{"compound": "BaF4Sn", "space_group": "No. 123", "method": "SevenNet-l3i5 (machine-learned potential)", "G_VRH [GPa]": 20.46, "VRH-averaged elastic modulus E [GPa]": 55.15, "second-order elastic constant C11 [GPa]": 93.27, "second-order elastic constant C12 [GPa]": 45.51, "second-order elastic constant C13 [GPa]": 42.34, "second-order elastic constant C33 [GPa]": 96.44}
{"compound": "GaBAsSb", "space_group": "P3m1", "method": "MS-PBEl", "remark": "doubtful: the cell isn't fully relaxed", "calculated bandgap [eV]": 0.0}
{"compound": "Mo2IrAl9", "space_group": "P312", "method": "PET-MAD-S 1.6 (machine-learned potential)", "ΔEf [eV/atom]": -0.3}
{"compound": "N3Ta2V", "space_group": "No. 8", "method": "DFT-PBEsol", "Debye temperature from elastic constants [K]": 680.2}
{"compound": "NbO", "space_group": "R-3m", "system": "on the lattice of VO", "expt.": "unstrained NbO (Pm-3m): band gap = 0 eV (a metal, no gap)", "method": "DFT-HSE06", "calculated bandgap [eV]": 0.0}
{"compound": "Lu4N2SSn", "space_group": "No. 187", "method": "DFT-PBEsol", "wavenumber of the lowest-lying optical phonon at the Brillouin zone centre (negative if imaginary) [cm-1]": 57.68, "e-ph resistivity at 300 K (I ∥ ab) [μΩ-cm]": 14.27, "phonon-limited resistivity along the c axis at 300 K [μΩ-cm]": 235.4, "electron-phonon coupling parameter": 0.248, "electronic mean free path ℓ at 300 K [nm]": 9.906}
{"compound": "CrF3", "space_group": "No. 167", "method": "DFT-HSE06", "magnetization M [μB per atom]": 0.8}
{"compound": "ordered Cd0.5Hg0.5Se", "space_group": "No. 122", "method": "WC", "remark": "doubtful: it includes the strain energy of another functional's geometry", "ΔEf [eV/atom]": -0.4}
{"compound": "AsClSe", "space_group": "No. 12", "system": "at 3 GPa", "method": "DFT (LDA)", "average volume per atom [Å³ per atom]": 21}
{"compound": "AgIn2NiPd", "space_group": "No. 156", "method": "DFT-r2SCAN", "average volume per atom [Å³ per atom]": 18}
{"compound": "CaNi4O8", "space_group": "No. 166", "system": "+0.5% biaxial strain in the (0001) plane", "method": "DFT-HSE06", "highest spin magnetic moment among all atomic sites [μB]": 1.699}
{"compound": "In5Sr", "space_group": "No. 191", "method": "OFR2", "average volume per atom [Å³ per atom]": 27}
{"compound": "AsC2SiTa4", "space_group": "No. 187", "method": "rev-vdW-DF2", "density of states within about 0.2 eV of the Fermi energy [states/eV per atom]": 0.271}
{"compound": "Al4P3Sb", "space_group": "Amm2", "system": "-1% uniaxial strain along [100]", "method": "PET-OMat-S (machine-learned potential)", "average volume per atom [Å³ per atom]": 23}
{"compound": "corundum-type In2S3", "system": "+3% shear strain between [0001] and [1-100]", "method": "DFT-HSE06", "wavenumber of the lowest-lying optical phonon at the Brillouin zone centre (negative if imaginary) [cm-1]": 62.93}
{"compound": "Cd3Sn", "space_group": "No. 221", "method": "DFT-r2SCAN", "average volume per atom [Å³ per atom]": 23}
{"compound": "Br6Li2Ru", "space_group": "No. 148", "method": "DFT-HSE06", "highest spin magnetic moment among all atomic sites [μB]": 1.617}
{"compound": "CaCo2Ge2Lu", "space_group": "No. 12", "method": "DFT-PBEsol", "density of states within about 0.4 eV of the Fermi energy [states/eV per atom]": 0.803, "highest Γ-point phonon frequency of the simulation cell [cm-1]": 246.4}
{"compound": "N4VW3", "space_group": "No. 156", "method": "vdW-DF2", "density of states within about 0.2 eV of the Fermi energy [states/eV per atom]": 0.691, "DOS spin polarization near EF [%]": 10.44, "highest spin magnetic moment among all atomic sites [μB]": 0.463}
{"compound": "ordered In0.25Al0.75P0.5As0.5", "space_group": "No. 160", "method": "DFT-HSE06", "average volume per atom [Å³ per atom]": 23}
{"compound": "NiPd7", "space_group": "No. 225", "method": "HISS", "density of states within about 0.2 eV of the Fermi energy [states/eV per atom]": 0.631, "DOS spin polarization near EF [%]": -78.72, "highest spin magnetic moment among all atomic sites [μB]": 1.352}
{"compound": "AgSc4Zr", "space_group": "No. 123", "method": "TPSS", "remark": "doubtful: it includes the strain energy of another functional's geometry", "ΔEf [eV/atom]": 0.0}
{"compound": "NNbO2Sr", "space_group": "No. 99", "system": "+1.5% shear strain between [100] and [001]", "expt.": "unstrained NNbO2Sr (alloy, I4/mcm): band gap = 1.9 eV (optical absorption edge)", "method": "QSGW", "calculated lowest direct bandgap [eV]": 4.163}
{"compound": "Ca3AuN", "space_group": "Pm-3m", "method": "SOGGA", "density of states within about 0.2 eV of the Fermi energy [states/eV per atom]": 0.506}
{"compound": "ZrTaRu2", "space_group": "Fm-3m", "method": "PBEsol+SOC", "density of states within about 0.2 eV of the Fermi energy [states/eV per atom]": 0.895, "⟨vF⟩ [10⁵ m/s]": 3.715}
{"compound": "As3Ga2In2N", "space_group": "No. 160", "method": "DFT-r2SCAN", "density of states within about 0.2 eV of the Fermi energy [states/eV per atom]": 0.116}
{"compound": "CdHg2S5SeZn3", "space_group": "No. 8", "system": "+3.6% biaxial strain in the (001) plane, other dimensions held", "method": "Stillinger-Weber (force field)", "wavenumber of the lowest-lying optical phonon at the Brillouin zone centre (negative if imaginary) [cm-1]": 46.40}
{"compound": "Nb2S", "space_group": "No. 129", "system": "+2% uniaxial strain along [110]", "method": "r²SCAN+D3(BJ)", "remark": "without LO-TO splitting", "top zone-centre optical mode [cm-1]": 322}
{"compound": "ordered W0.375Mo0.625", "space_group": "No. 123", "system": "on the lattice of W3Cr5", "method": "DFT-PBEsol", "density of states within about 0.2 eV of the Fermi energy [states/eV per atom]": 0.531}
{"compound": "ordered Rb0.5K0.5AuSe0.5S0.5", "space_group": "No. 38", "method": "MACE-MPA-0 (machine-learned potential)", "average volume per atom [Å³ per atom]": 33}
{"compound": "NiRu2W", "space_group": "No. 123", "method": "DFT-HSE06", "Debye temperature from elastic constants [K]": 496.5}
{"compound": "PtZn3", "space_group": "No. 139", "method": "DFT (LDA)", "density of states within about 0.2 eV of the Fermi energy [states/eV per atom]": 0.214, "⟨vF⟩ [10⁵ m/s]": 9.983, "isotropically averaged Drude plasma energy [eV]": 6.884, "intraband plasma energy for polarisation parallel to the basal plane [eV]": 7.502, "ωp ∥ c [eV]": 5.444, "(ρλ)_avg over directions [10⁻¹⁶ Ω m²]": 11.10}